Simulation summary

Crystal  Space group  Theory  Average volume per atom [Å³/atom]  experiment
half-Heusler GdPtBi  -  r2SCAN+rVV10  25.2  -
LiAuI₄  P2₁/c  optB86b-vdW  33.5  volume 33.09 Å³/atom (diffraction)
YPtSn  P6̄2m  DFT (r2SCAN)  21.6  -
K₂PdAs₂  Cmcm  DFT (PBE)  29.2  -
CsV₂F₆  Imma  r2SCAN+U  16.1  -
HgMnBr₄  R3̄m  r2SCAN+rVV10  28.0  -
LiTi2Pt3As3  Imm2  DFT (r2SCAN)  17.5  -
RbCo2F7  P4/mbm  DFT (r2SCAN)  14.1  -
TlNpO₃  P4/mbm  DFT (r2SCAN)  16.4  -
Sm₂Tl  P6₃/mmc  DFT (PBE)  30.2  volume 29.11 Å³/atom (diffraction)
Ba₂CrWO₆  I4/mmm  r2SCAN+U+rVV10  13.6  -
Ag₂MnO₃  C2/m  DFT (PBE)  12.9  -
NaClO4·H2O  Pna21  r2SCAN+rVV10  11.9  NaH2ClO5 (C2/c): volume 12.36 Å³/atom (diffraction)
orthorhombic LaYO₃  -  r2SCAN+rVV10  15.1  -
BaV₂O₄  P2₁/m  DFT (r2SCAN)  13.6  -
half-Heusler HfPtGe  -  DFT (r2SCAN)  19.3  -